DFT results

## Hf₂O₃Se in P4/nmm, No. 129, ion: O, by: vacancy, directions: 1
r2SCAN+rVV10 (on a learned potential's structures, which DFT didn't relax again where its forces were small, with any size correction from that potential's own relaxations) results
remark: here with no correction for the supercell's size
O vacancy migration barrier along the lowest-energy path: 0.33 eV

## BaYS₂(10-14) surface in R-3m, No. 166
GGA-PBEsol results
WF: 2.10 eV

## BeSe in P6₃mc, No. 186
r2SCAN+rVV10 results
calculated energy gap: 3.46 eV
experimental value: BeSe (F-43m): band gap = 4.0 eV

## Zn₂Be₃Ge₂Si₃N₁₀ in Pmc2₁, No. 26
a search for surface states (r2SCAN) results
calculated total in-gap energy width of surface states: 0.16 eV
calculated extent of occupied surface states into the band gap: 0.11 eV
calculated in-gap extent of unoccupied surface states below the bulk CBM: 0.05 eV

## NdTaO₄ in I4₁/a, No. 88
r²SCAN results
cell volume per atom: 13.5 Å3/atom
experimental value: volume = 13.81 Å³/atom (diffraction)

## HfWC2 in P63/mmc
r²SCAN results
magnetic moment: 0.00 μB per atom

## CdZnSn₂N₄ in Pc, No. 7
r2SCAN+rVV10 results
rigidity modulus: 58 GPa
tensile modulus: 154 GPa

## Pr₃Ru₄Ge₁₃(210) surface in Pm-3n, No. 223
r²SCAN results
specific surface energy: 1.07 J/m2

## Ni₂InRuO₆ in R3, No. 146
r²SCAN results
calculated smallest direct band-gap energy Eg,dir: 0.86 eV

## Ta₂Os(105) surface in I4/mmm, No. 139
r²SCAN results
WF: 4.15 eV

## NaTi4S8 in F-43m, (210) surface
r²SCAN results
specific surface energy: 0.35 J/m2

## Fe₂Pt(110) surface in I4/mmm, No. 139
r²SCAN results
specific surface energy: 2.00 J/m2

## LaPdGa6 in P4/mmm, (112) surface
r²SCAN results
specific surface energy: 1.01 J/m2

## Mn₂FeAl(112) surface in Pmma, No. 51
r²SCAN results
specific surface energy: 1.76 J/m2

## K7SmIrTa7O24 in P1
r2SCANh results
remark: 4f levels left out
calculated band gap with SOC: 1.68 eV

## KBaInP₂ in Pbcm, No. 57
r2SCAN+rVV10 results
average surface energy γ_avg of the Wulff particle: 0.47 J/m2
area fraction of the dominant facet family in the Wulff shape: 43 %
flatness of the Wulff construction: 1.55
degree of elongation of the equilibrium particle shape: 1.29
sphericity of the Wulff shape: 0.86
formation energy of a 5 nm nanoparticle: -0.668 eV per atom

## MnFe3Co4 in R-3m
r²SCAN results
magnetic moment: 2.37 μB per atom

## Ni₂Ge(11-20) surface in P6₃/mmc, No. 194
r²SCAN results
remark: on (11−20), next to Ni
r²SCAN barrier height ΔE‡ for dissociating adsorbed H₂S: 0.07 eV
r2SCAN saddle-point energy for H₂S dissociation: -0.54 eV
DFT-r2SCAN energy of side-by-side H₂S dissociation products: -1.84 eV

## L12 Hf₃Al
r²SCAN results
calculated density: 11.58 g/cm^3
energy above the convex hull of competing phases: 16 meV atom⁻¹
atomization energy per atom: 5.91 eV per atom
total DOS at the Fermi energy: 0.80 per eV per atom

## SnNb₃O₆ in P6₃, No. 173
r²SCAN results
bulk elastic modulus: 92 GPa

## CoTa3S6 in P6322
r²SCAN results
cell volume per atom: 17.4 Å3/atom

## NaLiCdSiTe₄ in I-4, No. 82
HSE06+D3 results
cell volume per atom: 30.0 Å3/atom

## CdSeS in Pmn2₁, No. 31
r²SCAN results
calculated smallest direct band-gap energy Eg,dir: 1.04 eV

## BaCu₂TiS₄ in Ama2, No. 40
r2SCAN+rVV10 results
cell volume per atom: 21.7 Å3/atom

## CsGaAl₂As₂Te₂ in R3m, No. 160
HSE06+D3 results
calculated density: 4.82 g/cm^3
energy above the convex hull of competing phases: 270 meV atom⁻¹

## NdNb₃O₉ in Pna2₁, No. 33
r²SCAN results
remark: 4f moments left out
magnetic moment: 0.00 μB per atom

## 2H-NbS₂, treated as non-magnetic
r2SCAN+rVV10 results
calculated density: 4.49 g/cm^3
atomization energy per atom: 5.52 eV per atom
total DOS at the Fermi energy: 0.912 per eV per atom
experimental value: NbS2 (hexagonal, P63/mmc): density = 4.41 g/cm³; NbS2 (phase not stated): cohesive energy = 5.68 eV per atom

## ordered Hf₀.₅Zr₀.₅O₂ in P2₁/c, No. 14
r²SCAN results
calculated energy gap: 4.28 eV

## corundum-type Mg4Ta2O9 in P-3c1, (0001) surface
r2SCAN+rVV10 results
remark: about 1.7 eV more on a face of like energy
electron affinity (semilocal DFT): 0.94 eV
ionisation energy I at the semilocal level: 5.75 eV

## ScIn₅GaAl₅TeS₁₇ in P1, No. 1
HSE results
cell volume per atom: 24.6 Å3/atom

## LiY₂I₃ in I4/mmm, No. 139
r2SCAN+rVV10 results
E_form: -1.13 eV per atom

## CoMnAl2O6 in R3
r2SCAN+U results
magnetic moment: 0.00 μB per atom